Calculated properties

PBEsol run on Ba2BrCIN2 (Cm), neutral vacant barium site (VBa) (site 2 of 2), simulation box of 28 atoms finished: average nearest-neighbor outward relaxation at the defect site = 0.616 Å, largest displacement of a host atom = 0.946 Å
r2SCAN run on Cu3Ni (I4/mmm), neutral interstitial hydrogen (H_i), simulation box of 32 atoms finished: largest displacement of a host atom = 0.065 Å
PBEsol run on CHf2N (I41/amd) finished: average DOS within approximately ±0.2 eV of the Fermi level = 0.209 states/eV per atom
r²SCAN+rVV10 run on K2Ni3Se4 (Fddd), (010)-oriented surface, thickness t = 7.8 Å (remark: doubtful: it includes the strain energy of another functional's geometry) finished: specific surface energy = 0.92 J/m²
r2SCAN run on WCo3 (I4/mmm), (100) surface, 3.6 Å film finished: total magnetic moment per atom = 1.13 Bohr magnetons per atom
HISS+SOC run on Cs2PbBr4 (C2/m) finished: calculated energy gap = 3.47 eV
PBEsol run on AlBaFGe (P4/nmm), (101)-oriented surface, thickness t = 3.9 Å finished: electron affinity = 2.71 eV
SG4 run on As3Ga4InSb2 (R3m), (11-20)-oriented surface, thickness t = 6.3 Å finished: VBM depth below vacuum = 4.75 eV
mBEEF run on ZrPtAl (P-62c), Au substituting for Pt (next to 6 Al and 3 Zr), 1 in 12 finished: average DOS within approximately ±0.4 eV of the Fermi level = 0.426 states/eV per atom
PBEsol run on O2Sc (C2/m), (010)-oriented surface, thickness t = 10.1 Å finished: specific surface energy = 1.45 J/m²
HSE03 run on Al2As3In (Cc) finished: calculated min. direct gap = 1.826 eV, harmonic average of the effective mass of holes over crystal directions = 0.212 m0
r2SCAN run on BiNSr2Zn (P21/m), selenium-on-bismuth substitution (SeBi), substitution level 1/6 finished: calculated largest energy gap near the Fermi level = 0.430 eV, calculated electronic gap between occupied and empty levels = 0.000 eV
HSE12 run on AlGa3InP5 (Cm), (010)-oriented surface, thickness t = 3.9 Å finished: VBM depth below vacuum = 6.31 eV
MACE-MPA-0 (machine-learned potential) run on MgNiO3 (R-3) finished: cell volume per atom = 9.6 A^3/atom
PBEsol run on AlCNb2 MAX phase, germanium-on-niobium substitution (GeNb), substitution level 1/16 finished: average DOS within approximately ±0.4 eV of the Fermi level = 0.398 states/eV per atom
SevenNet-0 (machine-learned potential) run on TaTi3C4 (Cmmm), Sc substituting for Ti (site 1 of 2), 1 in 12 finished: ΔE_sub = 0.65 eV
N12 run on TiRuRhIn (F-43m), (110) surface, 6.6 Å film (remark: doubtful: it includes the strain energy of another functional's geometry) finished: specific surface energy = 2.03 J/m²
PET-MAD-S 1.6 (machine-learned potential) run on AuGa2RhSr (P4/nmm) finished: lowest optical phonon frequency at Γ (imaginary shown as negative) = 51.09 cm^-1
HSE06 run on Ca2LiO6Re (C2/m), neutral vacant lithium site (VLi), simulation box of 40 atoms finished: total magnetization of the cell = 1 μ_B, maximum local spin moment = 0.079 μ_B
r2SCAN run on BaO (P63/mmc), (10-10)-oriented surface, thickness t = 11.7 Å finished: electron affinity = 0.82 eV [measured: BaO (Fm-3m): electron affinity = 1 eV (single crystal, approximate value, optical)]
optB88-vdW run on La2Pt3NiIn2 (P3m1), (11-20) surface, 4.6 Å film finished: work function = 3.12 eV
OFR2 run on SrTiO3 (Imma), Ta substituting for Ti, 1 in 6 finished: calculated largest energy gap near the Fermi level = 2.284 eV, calculated electronic gap between occupied and empty levels = 0.000 eV [measured: undoped SrTiO3 (perovskite): band gap = 3.2 eV (indirect, approximate)]
PBEsol run on HfIr2Mg (P4/mmm) finished: formation energy per atom = -0.75 eV atom⁻¹
PBEsol run on In2PdZr (Cmcm), (001)-oriented surface, thickness t = 3.5 Å finished: work function = 4.13 eV
HSE06 run on Ir2RhSc4 (R-3m), (0001)-oriented surface, thickness t = 14.6 Å finished: calculated energy gap = 0.00 eV
PBEsol run on TiSe2O6 (P21/c) finished: cell volume per atom = 14.1 A^3/atom [measured: volume = 13.75 Å³/atom (diffraction)]
optB88-vdW run on InPd12Zr3 (P4/mmm), neutral vacant zirconium site (VZr) (site 2 of 2), simulation box of 32 atoms finished: average DOS within approximately ±0.4 eV of the Fermi level = 0.547 states/eV per atom
vdW-DF-cx run on BaCaZn2Ga2 (P-3m1), Cd substituting for Ga, 1 in 8 (remark: doubtful: it includes the strain energy of another functional's geometry) finished: ΔE_sub = 0.45 eV
r2SCAN run on LaIrZn11 (P-1), neutral Ir-on-Zn antisite (next to 10 Zn), 26-atom cell finished: average nearest-neighbor outward relaxation at the defect site = -0.017 Å, largest displacement of a host atom = 0.067 Å
PET-OMAD-S (machine-learned potential) run on Hf3NbRh12 (Im-3m) finished: polycrystalline shear modulus in the Voigt-Reuss-Hill approximation = 118.4 GPa, E_VRH = 302.9 GPa, max. Γ phonon freq. (computed cell) = 213.3 cm^-1, mixing enthalpy with respect to Pm-3m NbRh3 and Pm-3m HfRh3 = -6.733 meV atom⁻¹, polycrystalline Poisson's ratio ν (Hill average) = 0.279, aggregate compressional wave velocity V_P = 5.399 km/s
r2SCAN run on PbSnSSe (Cm), neutral S-on-Sn antisite (site 1 of 2), 36-atom cell, from the pure elements (remark: doubtful) finished: formation energy = 1.47 eV
PBEsol run on C3GeSi4 (Pmm2), nitrogen-on-carbon substitution (NC) (site 2 of 2), doped with 16.7% nitrogen finished: average DOS within approximately ±0.4 eV of the Fermi level = 0.152 states/eV per atom